First-principles data

Within rigid-ion Morse (force field), tetragonal calcium titanate perovskite ((001) in-plane biaxial strain of +2%) is found to have a volume of 11.6 Å³ per atom. In the lab, unstrained CaTiO3 (I4/mcm) shows a volume of 11.76 Å³/atom (298 K, diffraction). A nanosheet of GeSb2Se4 (+2% in-plane uniaxial strain perpendicular to the shortest lattice vector) was studied in RPBE (remark: doubtful), where its ionization potential equals 4.76 eV. CoRuAl2 in P4/mmm was studied in r2SCAN (remark: doubtful: it includes the strain energy of another functional's geometry), where its formation energy equals -0.62 eV per atom. Hf3TiN4 in #65 was studied in PET-MAD-S 1.6 (machine-learned potential), where its bulk modulus equals 230 GPa. GdLaRh2Hg4 in Cmcm was studied in PBE+U, where its volume equals 23.2 Å³ per atom. Within PBE+D3, Al4AsPSb2 in #6 is found to have a mean electron effective mass of 0.33 electron masses. Within PBE, rutile HfO2 in P42/mnm (+3% uniaxial strain along [110]) is found to have a hole mass (harmonic mean over directions) of 2.244 m_e. CuPt-ordered In2PAs in #160 was studied in MACE-MPA-0 (machine-learned potential) (remark: without LO-TO splitting), where its highest zone-center phonon frequency equals 290 cm⁻¹. Within PET-MAD-S 1.6 (machine-learned potential), a nanosheet of Ti2Se3S is found to have a formation energy of -1.34 eV per atom. Within WC, Hf3ZrSe8 in #65 (remark: doubtful: it includes the strain energy of another functional's geometry) is found to have a formation energy of -1.02 eV per atom. Pb2HfTiO6 in #99 was studied in PBEsol, where its calculated band gap equals 2.40 eV. Within PBEsol, RuIr3Si8 in C2/m is found to have a calculated band gap of 0.00 eV. Sn3GeO8 in #71 was studied in vdW-DF-C09, where its mean electron effective mass equals 0.17 electron masses. stannite-type copper manganese tin sulfide ((100) in-plane biaxial strain of -1.5%) was studied in PBE, where its calculated band gap equals 0.00 eV. As measured, unstrained Cu2MnSnS4 (stannite, I-42m) has a band gap of 1.59 eV (direct). Within PBEsol, alpha-tellurium dioxide (+3% (100) biaxial strain, out-of-plane dimension fixed) is found to have a mean distance to the nearest neighbour of 1.909 Å, a shortest distance from O to its first shell of neighbours of 1.909 Å and a longest distance from O to its first shell of neighbours of 2.143 Å. spinel cobalt orthosilicate (under uniaxial strain of -1% in the [001] direction) was studied in PBE, where its density of states within about 0.4 eV of the Fermi level equals 0.593 states/eV per atom, its spin polarisation near the Fermi level equals -97.78 %, its largest spin moment on one atom equals 2.592 μB, its energy relative to the unstrained cell equals 0.691 meV/atom and its uniaxial stress, positive in tension equals -2.190 GPa. In experiments on unstrained Co2SiO4 (olivine, Pnma), the ordered moment is 3.3 μB (for Co, neutron diffraction). Within PBE+D2, In3GaO6 in #146 is found to have a calculated smallest direct gap of 1.265 eV. Sn4SeTe3 in #123 (-4.5% (001) biaxial strain, out-of-plane dimension fixed) was studied in PBE, where its energy relative to the unstrained cell equals 57.07 meV/atom and its mean in-plane stress, positive in tension equals -7.232 GPa. TaNb2C3 in #8 (in the unit cell of TaNb2N3) was studied in LAK, where its calculated band gap equals 0.00 eV. Ga4Se3S in #156 ((0001) in-plane biaxial strain of -1.2%) was studied in PBE0@PBE, where its calculated band gap equals 2.63 eV. Within PBE, rubidium auride in #221 ((001) in-plane biaxial strain of +1.5%) is found to have an energy relative to the unstrained cell of 1.127 meV/atom and a mean in-plane stress, positive in tension of 0.348 GPa. Within PBE, Ni2RuCuAl2 in P-4m2 is found to have a volume of 15.3 Å³ per atom. Within PBE, BaTaO3 in Pm-3m is found to have a volume of 13.9 Å³ per atom. Ta5Ge3 in #140 ((001) in-plane biaxial strain of +1%) was studied in r2SCAN, where its lattice constant a equals 6.697 Å, its lattice constant c equals 11.93 Å, its density equals 13.93 g/cm³, its mean distance to the nearest neighbour equals 2.644 Å, its shortest distance from Ta to its first shell of neighbours equals 2.601 Å and its longest distance from Ta to its first shell of neighbours equals 3.151 Å. When unstrained Ta5Ge3 (α, tetragonal, I4/mcm) is measured, a = 6.6, c = 12.01 Å.